RbK5F6 (space group C2/m, No. 12) by PBEsol → formation enthalpy -2.70 eV per atom
Zn4HfSnO8 (space group F-43m, No. 216) by PBE (remark: doubtful: it includes the strain energy of another functional's geometry) → formation enthalpy -1.75 eV per atom
MnFe2Ni3 (space group Pmmm) by PET-OMat-S (machine-learned potential) → formation enthalpy -0.04 eV per atom
NbSiC2 (space group P3m1, No. 156) by LDA → formation enthalpy 0.03 eV per atom
RuCoSi2 (space group P4/mmm, No. 123) by PBEsol → formation enthalpy -0.60 eV per atom
KNaTeO3 (space group P3, No. 143) by MACE-MPA-0 (machine-learned potential) → formation enthalpy -1.62 eV per atom
Cd3Br4Cl2 (space group P-1, No. 2) by PET-OMat-S+D3(BJ) (machine-learned potential) → formation enthalpy -1.19 eV per atom
TiPdPt2Si3Ge (space group Pm) by PET-OMAD-S (machine-learned potential) → formation enthalpy -0.60 eV per atom
ordered AlSb0.75As0.25 (space group P-43m, No. 215) by PBE → formation enthalpy -0.25 eV per atom
Ni6InSnBiSb (space group Pmm2, No. 25) by revPBE (remark: doubtful: it includes the strain energy of another functional's geometry) → formation enthalpy -0.02 eV per atom
wurtzite boron phosphide by AM05 (remark: doubtful: it includes the strain energy of another functional's geometry) → formation enthalpy -0.44 eV per atom; vs observed: BP (F-43m): formation enthalpy = -115 kJ/mol (give or take 0.024, from β-rhombohedral boron and white phosphorus, at 298 K, by fluorine combustion calorimetry)
LuTlAsCl (space group R3m, No. 160), atomically thin sheet, 1-layer-thick film by PBE+D3(BJ) → formation enthalpy -1.11 eV per atom